First-principles data

Within PBEsol, CaLa2Au6 (P6/mmm) is found to have a cell volume per atom of 23 Å^3/atom.
Within AM05, BaPdSeS (P2₁/m) is found to have a cell volume per atom of 27 Å^3/atom.
Within PBEsol, MgO (Fm3̄m) is found to have a cell volume per atom of 9 Å^3/atom. Experimentally, it has a volume of 9.35 Å³/atom (300 K, diffraction).
Rb₂NaAs (P6₃/mmc) was studied in MACE-MPA-0 (machine-learned potential), where its cell volume per atom equals 37 Å^3/atom.
Within PET-OMat-S+D3(BJ) (machine-learned potential), In₂Al₂BAs₅ (Cm) is found to have a cell volume per atom of 23 Å^3/atom.
Within MACE-MPA-0 (machine-learned potential), Cu₂ZnIn₂Se₅ (Cm) is found to have a cell volume per atom of 25 Å^3/atom.
Within PBEsol, full-Heusler TiNi₂Sn is found to have a cell volume per atom of 14 Å^3/atom. Experiment gives TiNi2Sn (Fm-3m) a volume of 14.11 Å³/atom (diffraction).
Within r²SCAN, Ti2Ni (I4/mmm) is found to have a cell volume per atom of 14 Å^3/atom. When Ti2Ni (Fd-3m) is measured, the volume is 15.11 Å³/atom (diffraction).